Computed values

We ran r2SCAN+rVV10 on Cd3SeTe2 (Cc) and found that its computed lowest direct bandgap is 1.05 eV.

When Ruddlesden–Popper LaNaO4Ti is calculated with hybrid DFT (HSE06), the computed lowest direct bandgap is 4.37 eV, the bandgap calculated with spin–orbit coupling (SOC) is 4.25 eV, the volumetric mass density is 4.94 g cm⁻³ and the formation energy with respect to competing phases is 16 meV/atom.

When Ca4Sb2Te (Fd-3m) is calculated with hybrid DFT (HSE06), the computed lowest direct bandgap is 1.69 eV and the bandgap calculated with spin–orbit coupling (SOC) is 1.53 eV.

When CdInBr3 (Pnma) is calculated with hybrid DFT (HSE06), the computed lowest direct bandgap is 2.91 eV and the bandgap calculated with spin–orbit coupling (SOC) is 2.64 eV.

We ran r2SCANh on Ag2GeK2S4 (Fddd) and found that its computed lowest direct bandgap is 2.81 eV, its volumetric mass density is 3.65 g cm⁻³ and its formation energy with respect to competing phases is -25 meV/atom.

We ran hybrid DFT (HSE06) on KGe3P3 (Pmc21) and found that its computed lowest direct bandgap is 2.16 eV and its bandgap calculated with spin–orbit coupling (SOC) is 1.85 eV.

When rocksalt barium monoxide (Fm-3m) is calculated with HSEsol, the computed lowest direct bandgap is 3.08 eV, the volumetric mass density is 6.21 g cm⁻³ and the formation energy with respect to competing phases is -492 meV/atom. When BaO (Fm-3m) is measured, the smallest direct gap is 3.98 eV (NaCl type, single crystal, 2 K, direct gap at X point) and the density is 5.992 g/cm³.

When CuNi(CN)4 (copper tetracyanonickelate) (Cmcm) is calculated with hybrid DFT (HSE06), the computed lowest direct bandgap is 3.86 eV. Experiment gives CuNi(CN)4 (Cmcm) a band gap of 2.7 eV (powder, diffuse reflectance edge).

We ran hybrid DFT (HSE06) on Mg2O5Te (C2/c) and found that its computed lowest direct bandgap is 4.56 eV.

When InScTe3 (Cmc21) is calculated with hybrid DFT (HSE06), the computed lowest direct bandgap is 1.39 eV and the bandgap calculated with spin–orbit coupling (SOC) is 0.96 eV.

When orthorhombic germanium monosulfide (Pnma) is calculated with hybrid DFT (HSE06), the computed lowest direct bandgap is 1.78 eV. In the lab, it shows a smallest direct gap of 1.6 eV (single crystal, room-temperature absorption).

We ran r2SCANh on sulvanite copper niobium sulfide and found that its computed lowest direct bandgap is 2.96 eV, its bandgap calculated with spin–orbit coupling (SOC) is 2.47 eV, its volumetric mass density is 4.11 g cm⁻³ and its formation energy with respect to competing phases is -78 meV/atom.

When GaAl3Sb4 (I-42m) is calculated with hybrid DFT (HSE06), the computed lowest direct bandgap is 1.65 eV.

We ran hybrid DFT (HSE06) on FeKO4Si (P31c) and found that its computed lowest direct bandgap is 4.68 eV, its volumetric mass density is 2.85 g cm⁻³ and its formation energy with respect to competing phases is -35 meV/atom.

We ran hybrid DFT (HSE06) on BN2Na2Rb (I4/mmm) and found that its computed lowest direct bandgap is 3.72 eV.

We ran hybrid DFT (HSE06) on BiGeTe3 (R-3) and found that its computed lowest direct bandgap is 0.83 eV.

When BiO4Sc (P2/c) is calculated with DFT (r2SCAN), the computed lowest direct bandgap is 1.61 eV and the bandgap calculated with spin–orbit coupling (SOC) is 1.60 eV.

When Be4CaN4Sr (P-3m1) is calculated with hybrid DFT (HSE06), the computed lowest direct bandgap is 2.93 eV.

When Cu2HgSe2SnTe2 (Fmm2) is calculated with hybrid DFT (HSE06), the computed lowest direct bandgap is 0.16 eV and the bandgap calculated with spin–orbit coupling (SOC) is 0.05 eV.

When La2O5Sn (Pnma) is calculated with hybrid DFT (HSE06), the computed lowest direct bandgap is 4.70 eV, the volumetric mass density is 6.08 g cm⁻³ and the formation energy with respect to competing phases is 34 meV/atom.

We ran hybrid DFT (HSE06) on GeMg4N4 (P-1) and found that its computed lowest direct bandgap is 2.70 eV, its bandgap calculated with spin–orbit coupling (SOC) is 2.70 eV, its volumetric mass density is 3.63 g cm⁻³ and its formation energy with respect to competing phases is 25 meV/atom.

When rhombohedral indium(III) oxide is calculated with hybrid DFT (HSE06), the computed lowest direct bandgap is 2.74 eV and the bandgap calculated with spin–orbit coupling (SOC) is 2.74 eV. In the lab, it shows a band gap of 3.0 eV (corundum type, approximate). In the lab, In2O3 (cubic, Ia-3) shows a band gap of 2.8 eV (direct).

When CrNbO6Ti (P42nm) is calculated with r2SCAN+U+rVV10, the computed lowest direct bandgap is 2.16 eV and the bandgap calculated with spin–orbit coupling (SOC) is 2.07 eV.

We ran hybrid DFT (HSE06) on FeSeTe (P213) and found that its computed lowest direct bandgap is 0.29 eV.

When Ga4O8Sn (C2/m) is calculated with r2SCAN+rVV10, the computed lowest direct bandgap is 2.96 eV.

When Bi2OTe2 (P4/nmm) is calculated with HSE06+D3, the computed lowest direct bandgap is 0.96 eV, the bandgap calculated with spin–orbit coupling (SOC) is 0.39 eV, the volumetric mass density is 8.61 g cm⁻³ and the formation energy with respect to competing phases is 118 meV/atom.

We ran hybrid DFT (HSE06) on Cu2Se2SiTe2Zn (C2) and found that its computed lowest direct bandgap is 1.39 eV, its volumetric mass density is 5.46 g cm⁻³ and its formation energy with respect to competing phases is 16 meV/atom.

When CsTaS3 (P63mc) is calculated with hybrid DFT (HSE06), the computed lowest direct bandgap is 1.06 eV and the bandgap calculated with spin–orbit coupling (SOC) is 1.06 eV.

When double perovskite Ba2InO6Sb is calculated with hybrid DFT (HSE06), the computed lowest direct bandgap is 2.62 eV.

When Ag2CdGeSeTe3 (Cm) is calculated with hybrid DFT (HSE06), the computed lowest direct bandgap is 0.64 eV.

We ran hybrid DFT (HSE06) on BaTa2O6 (barium metatantalate) (P-31m) and found that its computed lowest direct bandgap is 6.12 eV, its volumetric mass density is 7.01 g cm⁻³ and its formation energy with respect to competing phases is -54 meV/atom. In the lab, BaTa2O6 (hexagonal, P6/mmm) shows a density of 7.65 g/cm³ (experimental density). In the lab, BaTa2O6 (tetragonal, P4/mbm) shows a band gap of 3.8 eV.

When AgAsIn2S2 (I-4m2) is calculated with hybrid DFT (HSE06), the computed lowest direct bandgap is 0.78 eV and the bandgap calculated with spin–orbit coupling (SOC) is 0.74 eV.